First-principles data

The (11-20) surface of Ga3As2Sb [P3m1] (8.2 Å film) was studied in GGA-PBEsol, where its computed lowest direct bandgap equals 1.044 eV.
The (10-10) surface of hexagonal diamond Si [P63/mmc] (10.0 Å film, hydrogen-capped) was studied in HSEsol, where its computed lowest direct bandgap equals 1.437 eV. In experiments on bulk Si (Fd-3m), the smallest direct gap is 3.4 eV (298 K, at Γ).
Within GGA-PBE, the (001) surface of InI [Cmcm] (7.0 Å film) is found to have a computed lowest direct bandgap of 2.018 eV.
The (010) surface of TlGaAlP3 [Imm2] (8.0 Å film) was studied in HSE06@PBE, where its computed lowest direct bandgap equals 1.796 eV.
A sheet of HfS3 [P21/m] (1 layer) was studied in HSE06@PBE, where its computed lowest direct bandgap equals 2.081 eV. Measurements on HfS3 (monoclinic ZrSe3-type, P21/m) find a smallest direct gap of 2.3 eV (nanostructure, UV-vis-NIR absorption).
Within HSE06@PBE, a (001)-oriented surface of GeSiN2O [P2_1] (14.4-Å-thick slab) is found to have a computed lowest direct bandgap of 4.489 eV.
Within GGA-PBE, a (001)-oriented surface of B1 scandium mononitride (6.7-Å-thick slab) is found to have a computed lowest direct bandgap of 0.145 eV. Experimentally, bulk ScN (rock-salt, Fm-3m) has a smallest direct gap of 2.1 eV.
GeO2 (germania) [C222_1] was studied in HSE06@PBE, where its computed lowest direct bandgap equals 5.361 eV. Experimentally, GeO2 (rutile, P42/mnm) has a band gap of 4.6 eV (single crystal, spectroscopic ellipsometry).
A (111)-oriented surface of K2PdCl6 (potassium hexachloropalladate) [Fm-3m] (17.2-Å-thick slab) was studied in HSE06@PBE, where its computed lowest direct bandgap equals 2.479 eV.
Sc2GaN3 [I4/mmm] was studied in HSE06 hybrid DFT, where its computed lowest direct bandgap equals 1.560 eV.
The (11-20) surface of wurtzite InP [P63mc] (8.3 Å film) was studied in r2SCAN meta-GGA, where its computed lowest direct bandgap equals 1.867 eV. In experiments on InP (P63mc), the band gap is 1.42 eV (nanostructure, 300 K, photoluminescence).
Within HSE06@PBE, a two-dimensional structure of In2TeSe [R3m] (N = 3 layers) is found to have a computed lowest direct bandgap of 1.100 eV.